Simulation summary

Compound	Symmetry	Case	Theory	Volume per atom [Å³ per atom]	lab value
Sc3Mn3Co10Ni2	Cm, No. 8	-	r²SCAN	13	-
CsRbCl	P4/nmm, No. 129	-	r2SCAN+rVV10	56	-
Th2Ru9B6	P6/mmm, No. 191	spin-unpolarized	r²SCAN	14	-
PaTaN3	Pnma, No. 62	-	r²SCAN	12	-
chalcopyrite LiInTe2	I-42d, No. 122	-	GGA-PBE	34	-
NdTe2Se	Cmcm, No. 63	-	rev-vdW-DF2	29	volume 28.31 Å³/atom (diffraction)
RhMoF6	Fm-3m, No. 225	-	r²SCAN	18	-
K2SO4	P-3m1	-	r²SCAN	16	K2SO4 (Pnma): volume 15.22 Å³/atom (100 K, diffraction)
Ba2Co4Ge3As	Amm2, No. 38	-	r²SCAN	20	-
WMoTe4	Pmma	-	r2SCAN+rVV10	26	-
ScTi2Al	Cmcm, No. 63	-	GGA-PBE	18	-
glaserite-type Rb3NaRu2O8	-	-	r²SCAN	18	-
BaMgSiSe4	Ama2, No. 40	-	r2SCAN+rVV10	29	-
NaLiBa2H6	Fm-3m, No. 225	-	r²SCAN	14	-
UO3	P2_12_12_1, No. 19	-	r2SCAN+rVV10	13	UO3 (Pm-3m): volume 18.06 Å³/atom (diffraction)
Ca2Mn2AsF5	I4mm, No. 107	-	r2SCAN+U	16	-
Sr2Lu2O5	Cmcm, No. 63	-	r2SCANh	15	-
Mg2Sc3SbO9	P3c1, No. 158	-	r²SCAN	11	-
SrRu2Ge2	I4/mmm	-	GGA-PBE	20	-
BaCuZnP2	I-4m2	-	r²SCAN	20	-
NaMnH3	Pm-3m, No. 221	-	r²SCAN	10	-
HgCdAsI2	P21/c	-	r2SCAN+rVV10	31	-
CrSiB	Cmcm, No. 63	spin-unpolarized	r²SCAN	9	-
Ni5V2O8F4	P-1, No. 2	-	r2SCAN+rVV10	11	-